Simulation summary

Calculations on cubic NbCo4Al [F-43m] with DFT (r2SCAN) yield an electronic density of states near the Fermi level (within about 0.2 eV) of 1.169 states/eV per atom.
Calculations on orthorhombic GaAlAsSb [Pmm2] (-2.4% biaxial strain in the (001) plane) with DFT (r2SCAN) yield an a-axis length of 4.084 angstrom, a b of 4.089 angstrom, a c-axis length of 6.041 angstrom, a density ρ of 4.828 g/cm3, an average nearest-neighbour interatomic distance of 2.506 angstrom and a minimum first-shell coordination distance d_min of Sb of 2.599 angstrom.
With PET-MAD-S 1.6 (machine-learned potential), we obtain for tetragonal Rh2CuAl4 [P4/mmm] a mean atomic volume of 15 Å3/atom.
With r²SCAN-L, we obtain for beta-elemental tin (+1% uniaxial strain along [001]) a mean atomic volume of 28 Å3/atom. As measured, unstrained Sn (I41/amd) has a volume of 27.06 Å³/atom (298 K, diffraction).
With DFT-PBEsol, we obtain for orthorhombic K2OsO2Br3Cl [Fmm2] an average ε∞ of 3.371 and a long-wavelength index of refraction (isotropic average) of 1.836.
Calculations on monoclinic K2ThSnSe2S2 [P2/m] with DFT (r2SCAN) yield a density ρ of 4.518 g/cm3, an average nearest-neighbour interatomic distance of 2.953 angstrom, an a-axis length of 7.475 angstrom, a b of 4.321 angstrom, a c-axis length of 7.804 angstrom and a β angle of the conventional unit cell of 108.4 deg.
Calculations on rhombohedral CsClF6 [R-3m] with DFT-PBEsol yield an incompressibility of 10 GPa.
With DFT (r2SCAN), we obtain for monoclinic ZrTiSb2O [C2/m] a density ρ of 6.126 g/cm3, an average nearest-neighbour interatomic distance of 2.290 angstrom, an a-axis length of 11.45 angstrom, a b of 5.696 angstrom, a c-axis length of 8.287 angstrom and a β angle of the conventional unit cell of 126.9 deg.
With DFT-PBEsol, we obtain for NbSbP2O10 [P4mm] a Hill shear modulus of 78.08 GPa, a Hill Young's modulus EH of 199.8 GPa, a highest Γ-point phonon frequency of the simulation cell of 1148 cm⁻¹, a polycrystalline Poisson's ratio ν (Hill average) of 0.279, a vL (polycrystal) of 7.597 km/s and a transverse elastic wave velocity in the polycrystal of 4.204 km/s.
With r²SCAN+D3(BJ), we obtain for V3Te2 [I4/mmm] (remark: without LO-TO splitting) a highest phonon wavenumber at q = 0 (without LO–TO splitting) of 347 cm⁻¹.
With DFT (r2SCAN), we obtain for monoclinic Ag2CdGeSe2Te2 [C2] (+0.5% uniaxial strain along [010]) a calculated E_gap of 0.3 eV.
Calculations on monoclinic CsTaOBr4 [C2] with TASK yield a calculated E_gap of 3.2 eV.
With DFT (LDA), we obtain for Ti3MnFe2 [P4/mmm] (at 8 GPa) an electronic density of states near the Fermi level (within about 0.2 eV) of 0.731 states/eV per atom and a maximum local spin moment of 0.002 μ_B.
With DFT (LDA), we obtain for cubic Mn2FeGe [F-43m] (remark: doubtful) an electronic density of states near the Fermi level (within about 0.2 eV) of 0.420 states/eV per atom, a mean Fermi speed of 1.760 10⁵ m/s, a spin polarization P close to the Fermi level of 57.34 % and a maximum local spin moment of 2.198 μ_B.
With DFT (r2SCAN), we obtain for trigonal In2Al2N3P [P3m1] a calculated E_gap of 0.0 eV.
With DFT (r2SCAN), we obtain for fluorite-type LuH2 [Fm-3m] (+1.5% shear strain between [001] and [110]) a frequency of the lowest Γ-point optical mode (negative values denote imaginary frequencies) of 960.6 cm⁻¹, an EPC constant λ of 0.326 and an electron mean free path at room temperature of 10.23 nm.